Calculated properties

Experiment gives unstrained CoTi2 (Fd-3m) a volume of 12.70 Å³/atom (diffraction). According to PBEsol, CoTi2 (I4/mmm) (+1.2% axial strain in the [110] direction) has a V/N of 13.8 Å³ per atom.

Experimentally, C30H32N2O2 (P-1) at ambient pressure has a volume of 9.14 Å³/atom (293 K, diffraction). At the PET-MAD-S 1.6+D3(BJ) (machine-learned potential) level, C30H32N2O2 (P-1) (external pressure of 3 GPa) shows a V/N of 7.3 Å³ per atom.

As measured, unstrained SiC (R3m) has a volume of 10.35 Å³/atom (diffraction). At the PBEsol level, 87R-carborundum (+1.5% axial strain in the [1-100] direction) shows a V/N of 10.4 Å³ per atom.

According to PBEsol, cobalt phosphoselenide (CoPSe) (P2_1/c) (external pressure of 3 GPa) has a V/N of 14.2 Å³ per atom.

According to rev-vdW-DF2, bismuth selenide bromide (BiSeBr) (P2_1/m) has a V/N of 31.9 Å³ per atom.

At the HISS+SOC level, PbCd3S2Te2 (R3m) shows a V/N of 31.6 Å³ per atom.

According to PBEsol, TiW2AlC2 (P63/mmc) has a V/N of 11.9 Å³ per atom.

At the LDA level, Mg5CaAs4 (P-3m1) (+2% (0001) biaxial strain) shows a V/N of 21.9 Å³ per atom.

At the r2SCAN level, Ga5N2AsSb2 (I-4m2) shows a V/N of 19.7 Å³ per atom.

At the PBEsol level, PbCuAgY (F-43m) shows a V/N of 20.1 Å³ per atom.

According to r²SCAN+rVV10, SnGe8C7 (P3m1) has a V/N of 14.4 Å³ per atom.

According to r2SCAN, GaInSrO4 (Imma) has a V/N of 13.9 Å³ per atom.